Al$_3$InN$_2$P$_2$ (P3m1); HSE06 (remark: without LO-TO splitting); ω$_{max}$(Γ) 720 cm⁻¹
SrCoS2O8 (C2/m), on the lattice of BaCoS2O8; HSE06 (remark: without LO-TO splitting); ω$_{max}$(Γ) 1235 cm⁻¹
SbO2At (Cmcm); r2SCAN+D3(BJ) (remark: without LO-TO splitting); ω$_{max}$(Γ) 716 cm⁻¹
Al$_3$As$_3$Bi$_2$In$_2$ (Imm2); PBEsol (remark: without LO-TO splitting); ω$_{max}$(Γ) 332 cm⁻¹
NiPd (Pm-3m); PBEsol (remark: without LO-TO splitting); ω$_{max}$(Γ) 226 cm⁻¹
ordered Cd$_{0.6}$Hg$_{0.4}$Se (I-4m2); Stillinger-Weber (force field) (remark: without LO-TO splitting); ω$_{max}$(Γ) 255 cm⁻¹
Cl$_4$La$_4$SSe$_3$ (Pm), -1.2% isotropic strain within the (001) plane; PBEsol (remark: without LO-TO splitting); ω$_{max}$(Γ) 248 cm⁻¹
CsRbBr2F2 (I4mm), at 3 GPa; r2SCAN (remark: without LO-TO splitting); ω$_{max}$(Γ) 304 cm⁻¹
CoTa$_2$ (I4/mcm), +1% isotropic strain within the (110) plane; EAM (force field) (remark: without LO-TO splitting); ω$_{max}$(Γ) 294 cm⁻¹
Co$_3$Cr (Pm-3m); r2SCAN (remark: without LO-TO splitting); ω$_{max}$(Γ) 272 cm⁻¹
MnPd2In (Fm-3m); r2SCAN (remark: without LO-TO splitting); ω$_{max}$(Γ) 183 cm⁻¹
Cu3Au-type Ni$_3$Sn, +3% isotropic strain within the (001) plane; PET-MAD-S 1.6 (machine-learned potential) (remark: without LO-TO splitting); ω$_{max}$(Γ) 245 cm⁻¹
CGe$_3$Si$_2$ (P3m1), +0.5% isotropic strain within the (10-10) plane; SevenNet-0 (machine-learned potential) (remark: without LO-TO splitting); ω$_{max}$(Γ) 673 cm⁻¹
Pb3Zn2Se5 (R3m), on the lattice of Pb3Zn2S5; rVV10 (remark: without LO-TO splitting); ω$_{max}$(Γ) 266 cm⁻¹
ordered Sr$_{0.25}$Ca$_{0.75}$S (P4/mmm), -1.5% [110] uniaxial strain; r2SCAN (remark: without LO-TO splitting); ω$_{max}$(Γ) 289 cm⁻¹
B$_6$Ni$_5$Pt (Cm); r2SCAN (remark: without LO-TO splitting); ω$_{max}$(Γ) 780 cm⁻¹
Zr6CSb (R-3); MACE-MPA-0 (machine-learned potential) (remark: without LO-TO splitting); ω$_{max}$(Γ) 484 cm⁻¹
rock-salt CaO (Fm-3m), +1% biaxial strain in the (110) plane; PET-OMat-S+D3(BJ) (machine-learned potential) (remark: without LO-TO splitting); ω$_{max}$(Γ) 274 cm⁻¹; vs lab value: unstrained CaO (Fm-3m): highest zone-centre phonon 311 cm⁻¹
CuTi$_2$V (P4$_2$/mmc), lattice fixed to that of Ti$_2$VAu; HSE06 (remark: without LO-TO splitting); ω$_{max}$(Γ) 337 cm⁻¹
RbNa2H3 (Immm), -0.75% uniaxial strain along [001]; LDA (remark: without LO-TO splitting); ω$_{max}$(Γ) 965 cm⁻¹
cubic ZnMn3C (Pm-3m), under biaxial strain of -2.4% in the (110) plane; MACE-MPA-0 (machine-learned potential) (remark: without LO-TO splitting); ω$_{max}$(Γ) 624 cm⁻¹
GaI$_4$NaRb$_2$ (P2/m); PBEsol (remark: without LO-TO splitting); ω$_{max}$(Γ) 126 cm⁻¹
CrNi (P4/mmm); HISS (remark: without LO-TO splitting); ω$_{max}$(Γ) 339 cm⁻¹
Ca$_3$Cu$_2$P$_4$Zn$_2$ (P-3m1), -4.5% [0001] uniaxial strain; PET-MAD-S 1.6 (machine-learned potential) (remark: without LO-TO splitting); ω$_{max}$(Γ) 325 cm⁻¹